Calculated properties

r²SCAN run on hexagonal LaCo4B in P6/mmm, no. 191, (11-23) surface finished: surface energy σ = 1.81 J/m^2
r²SCAN run on V3Zn2N in P4132, (221) surface finished: surface energy σ = 2.57 J/m^2
r²SCAN run on spinel ZnSc2O4 finished: formation enthalpy = -3.18 eV/atom
HSE run on ScAsTe in Pnma finished: calculated minimum direct energy gap = 0.60 eV
r²SCAN+rVV10 run on rhombohedral Pb3CdSe4 in R-3m, no. 166, (01-15) surface finished: surface energy σ = 0.45 J/m^2
r²SCAN run on orthorhombic Ca2Rh5B4 in Fmmm, no. 69, (010) surface finished: E_vac − EF = 3.15 eV
r²SCAN+U run on monoclinic CuZnP2O7 in C2, no. 5 finished: density = 4.22 g cm⁻³, decomposition energy ΔEd (compound minus competing phases) = 14 meV/atom
r²SCAN run on cubic Ti3Zn3C in Fd-3m, no. 227 finished: maximum atomic magnetic moment μ_max = 0.20 μ_B, saturation magnetization = 0.12 T, magnitude of the spin polarisation P at the Fermi energy = 23 %, energetic preference for ferromagnetism over the lowest-lying alternative ordering = 4 meV per magnetic atom
r²SCAN+DMFT at 600 K with a fixed double counting run on tetragonal Sc2CoIn in P4/mmm, no. 123 finished: percentage of magnetic-ion-derived states at the poorer edge of the DMFT gap Eg, reported as 0 if Eg is zero or set by a wide band = 0.00 %
r²SCAN run on YMoFe11 in Imm2 finished: magnetic moment = 2.00 μB/atom [experiment: YMoFe11 (alloy, I4/mmm): saturation moment per atom 1.508 μB (5 K, high-field magnetization extrapolated to zero field)]
r²SCAN+U run on trigonal MnSb2O6 in P321, no. 150 finished: modulus of rigidity (G) = 71 GPa, Young's modulus = 186 GPa
r²SCAN run on alpha-Cr5Al8 finished: bulk modulus = 92 GPa
r²SCAN run on η-carbide Ti3NiAl2C finished: bulk modulus = 169 GPa
rev-vdW-DF2 run on trigonal Mg3O(OH)4 in P-3m1, no. 164 finished: calculated energy gap = 3.86 eV
r²SCAN+DMFT at 600 K with a fixed double counting, paramagnetic run on hexagonal Co3N finished: paramagnetic DMFT band gap = 0.0 eV
r²SCAN+U run on SnVO(PO4) in P-1 finished: modulus of rigidity (G) = 45 GPa, Young's modulus = 113 GPa